{"compound": "KCuSn3", "space_group": "I4mm", "method": "DFT-PBE", "volume [Å³ per atom]": 27}
{"compound": "Co2Pt8As", "space_group": "P4/mmm", "method": "DFT-r2SCAN", "volume [Å³ per atom]": 15}
{"compound": "Na4LiAlO4", "space_group": "C2/c", "method": "DFT-PBE", "volume [Å³ per atom]": 13}
{"compound": "BaZrN2", "space_group": "P4/nmm", "method": "DFT-r2SCAN", "volume [Å³ per atom]": 18}
{"compound": "BaFe4S7", "space_group": "Cm", "method": "DFT-r2SCAN", "volume [Å³ per atom]": 22}
{"compound": "Li2BaEuSb2", "space_group": "P-3m1", "method": "DFT-r2SCAN", "volume [Å³ per atom]": 29}
{"compound": "NaMn2AlO6", "space_group": "C2/m", "method": "r2SCAN+rVV10", "volume [Å³ per atom]": 10}
{"compound": "cubic perovskite CsCdF3", "space_group": "Pm-3m", "method": "DFT-r2SCAN", "volume [Å³ per atom]": 18}
{"compound": "VMoO3F", "space_group": "Amm2", "method": "r2SCAN+U", "volume [Å³ per atom]": 11}
{"compound": "KSn2I5", "space_group": "I4/mcm", "method": "r2SCAN+rVV10", "volume [Å³ per atom]": 38}
{"compound": "K2Ga4O7", "space_group": "P-31m", "method": "DFT-r2SCAN", "volume [Å³ per atom]": 12}
{"compound": "La3Te2I5", "space_group": "P21/m", "method": "r2SCAN+D4", "volume [Å³ per atom]": 40}
{"compound": "calcium indium sulfide", "space_group": "P3m1", "method": "DFT-r2SCAN", "volume [Å³ per atom]": 25, "experiment": "CaIn2S4 (Fd-3m): volume 22.33 Å³/atom (diffraction)"}
{"compound": "LiBi2SbO6", "space_group": "R3", "method": "r2SCAN+rVV10", "volume [Å³ per atom]": 13}
{"compound": "CaEu2H6", "space_group": "P-62m", "method": "DFT-HSE06", "volume [Å³ per atom]": 13}
{"compound": "CsIF", "space_group": "I4/mmm", "method": "r2SCAN+rVV10", "volume [Å³ per atom]": 33}